compound, symmetry, case, functional, remark, result, measured
orthorhombic BaAg3F6 (barium silver fluoride), Cmmm, (0 2 1) face, DFT-r2SCAN, -, vacuum work function 5.36 eV, -
OsGe2, C2/m, (110) surface, DFT-r2SCAN, -, vacuum work function 4.78 eV, -
monoclinic Sc5GeTe5, C2/m, -, r2SCAN+rVV10, -, magnetic moment 0.00 μB per atom, -
orthorhombic Sm2O3 (samarium(III) oxide), Immm, -, r2SCAN+rVV10, -, atomic volume 17.2 Å³ per atom, Sm2O3 (C2/m): volume 14.97 Å³/atom (diffraction)
rhombohedral LaBiO3 (lanthanum bismuth oxide), R3c, point defect Cu_i, "r2SCAN, against HSE06's band edges", -, EC − ED 1.59 eV; energy of the defect's acceptor level (E_VBM = 0) 2.80 eV; depth of the deepest CTL from the closest band edge 1.59 eV, -
tetragonal Ca3Ga2O6 (calcium gallium oxide), I4/mmm, (1 0 1) face, DFT-r2SCAN, -, γ_surf 0.87 J/m2, -
cubic Ca7MgF16 (calcium magnesium fluoride), Fm-3m, (1 1 1) face, DFT-r2SCAN, -, γ_surf 0.47 J/m2, -
Co14Ni, P42/mnm, interstitial Cl, DFT-r2SCAN, -, Eb of one added Cl atom -3.57 eV; effective volume of one added chlorine atom 18.8 Å3; change in total magnetization of the cell upon insertion of one Cl atom -0.42 μ_B, -
orthorhombic gadolinium nickelate, -, -, DFT-r2SCAN, -, degree of elongation of the equilibrium particle shape 1.05; ECS flatness 1; relative area of the most exposed facet family in the Wulff construction 62 %; ⟨γ⟩_Wulff 1.437 J/m2; 5 nm particle formation energy -2.337 eV atom⁻¹; ECS sphericity 0.93, -
hexagonal Ca-Zn compound CaZn5 (10-10), P6/mmm, -, DFT-r2SCAN, "on the CaZn side of (10−10), C next to Zn, H to Ca and Zn", r2SCAN final-state (FS) energy of CH4 split into neighbouring adsorbates -0.12 eV, -
Ba2LaAg5S6, C2/m, (20-1) surface, r2SCAN+rVV10, -, γ_surf 0.68 J/m2, -
tetragonal NdBi2O4Cl, P4/mmm, -, DFT-r2SCAN, -, crystallographic density Dx 7.84 g/cm3; energy relative to competing phases -60 meV/atom, -